Calculated properties

orthorhombic intermetallic SrBi in Cmcm, at p = 3 GPa by PET-OMAD-S (machine-learned potential) => volume 32.9 Å³ per atom
monoclinic Cs2BiSbTe4 in C2/m by DFT (PBEsol) => elastic Debye temperature 156.4 K
cubic intermetallic ScHfMn4 in F-43m by DFT (PBEsol) => volume 13.5 Å³ per atom
rhombohedral Ta4SnSe10 (tantalum tin selenide) in R3m by DFT-LDA (remark: doubtful: it includes the strain energy of another functional's geometry) => formation energy -0.64 eV per atom
cubic europium monotelluride (EuTe) in Fm-3m by r²SCAN+D4 => magnetic moment 3.50 μB per atom
titanium(IV) oxide-II in Pbcn by r²SCAN+rVV10 => theoretical band gap 2.96 eV; vs experiment: TiO2 (Pbcn): band gap 3.18 eV (powder, nanostructure, valence-loss EELS and UV-VIS diffuse reflectance)
carbon (C), 2D sheet, uniaxial strain ε_yy = +0.5%, y in-plane and ⊥ shortest lattice vector by DFT (PBE) (remark: doubtful: the k-mesh, or the interpolation on it, may be too coarse; without LO-TO splitting) => highest zone-center phonon 1578 cm⁻¹
TiNb in Cmmm by PET-MAD-S 1.6 (machine-learned potential) (remark: doubtful: it relaxed to a cell whose proportions differ from the given one's by over 8%) => volume 17.7 Å³ per atom
tetragonal ordered PbS0.5Se0.5 in P4/mmm by HSEsol => theoretical band gap 0.69 eV; vs experiment: PbS0.5Se0.5 (alloy, Fm-3m): band gap 0.33 eV (300 K)
orthorhombic TaWN2 (tantalum tungsten nitride) in Pmm2 by DFT (PBEsol) => longest distance from W to its first shell of neighbours 2.197 Å
zinc-blende gallium monoarsenide, +0.8% strain applied along the [110] axis by SevenNet-0 (machine-learned potential) (remark: without LO-TO splitting) => highest zone-center phonon 217 cm⁻¹; vs experiment: unstrained GaAs (F-43m): highest zone-centre phonon 268.2 cm⁻¹ (far-infrared ellipsometry)
InGaN2 in P3m1, +2% biaxial strain in the (0001) plane, other dimensions held by DFT (PBEsol) => mean distance to the nearest neighbour 2.016 Å, shortest distance from Ga to its first shell of neighbours 1.939 Å, longest distance from Ga to its first shell of neighbours 2.059 Å
tetragonal TaSbV2O10 in P4, ε_biax = -1.6% in the (001) plane by DFT (PBEsol) => strain normal to the (001) plane 0.293 %
Cd2HgS3 in I-4m2, +1% biaxial strain in the (001) plane by r2SCAN meta-GGA => lattice constant a 4.220 Å, lattice constant c 17.38 Å, density 5.596 g/cm³, mean distance to the nearest neighbour 2.555 Å, shortest distance from Cd to its first shell of neighbours 2.551 Å, longest distance from Cd to its first shell of neighbours 2.554 Å
A-lanthanum sesquioxide by MACE-MPA-0+D3(BJ) (machine-learned potential) => lowest optical phonon at the zone centre (negative if imaginary) 94.97 cm⁻¹
Cs2AgInCl6 double perovskite in Fm-3m by PBE+D3 => theoretical band gap 1.12 eV